When MnCdAl4O8 in F-43m is calculated with HSE, the cell volume per atom is 10 Å³ per atom.
In experiments on RaF2 (Fm-3m), the volume is 21.52 Å³/atom (diffraction). We ran HSE on RaF2 in Fm-3m and found that its cell volume per atom is 22 Å³ per atom.
We ran DFT-LDA on In4SiCS2 in I-42m and found that its cell volume per atom is 23 Å³ per atom.
When Ga2AlAsSe3 in Cm is calculated with r2SCAN+D3(BJ)-ATM, the cell volume per atom is 24 Å³ per atom.
When TaRh3 (Pm-3m) is measured, the volume is 14.38 Å³/atom (diffraction). We ran PET-OMAD-S (machine-learned potential) on L12 TaRh3 and found that its cell volume per atom is 14 Å³ per atom.
In the lab, ZrNi2Si2 (I4/mmm) shows a volume of 13.61 Å³/atom (diffraction). When ZrNi2Si2 in Fmmm is calculated with r²SCAN, the cell volume per atom is 14 Å³ per atom.
We ran PET-OMAD-S (machine-learned potential) on Ti2Ag in I4/mmm and found that its cell volume per atom is 17 Å³ per atom.
We ran PET-OMat-S (machine-learned potential) on Cu2Mn2Ga2Se5S in P1 (remark: not the ground state) and found that its cell volume per atom is 23 Å³ per atom.
When Ba3Sr3BiSb2Cl3 in Cm is calculated with HISS, the cell volume per atom is 38 Å³ per atom.
When CaBi2O4 in C2/m is calculated with r2SCAN+D3(BJ)-ATM, the cell volume per atom is 17 Å³ per atom.
When VRh5 in Amm2 is calculated with r2SCAN+rVV10, the cell volume per atom is 13 Å³ per atom.
When B3PAsSb in Cm is calculated with MACE-MPA-0 (machine-learned potential), the cell volume per atom is 15 Å³ per atom.
When PtNi2Al3 in P-3m1 is calculated with r²SCAN, the cell volume per atom is 13 Å³ per atom.
When In3GaTe3S in P1 is calculated with PET-MAD-S 1.6 (machine-learned potential), the cell volume per atom is 27 Å³ per atom.
We ran r²SCAN on Ga2Al3BSb5As in Cm and found that its cell volume per atom is 26 Å³ per atom.
When In3GaAsSb3 in Cm is calculated with GGA-PBEsol, the cell volume per atom is 32 Å³ per atom.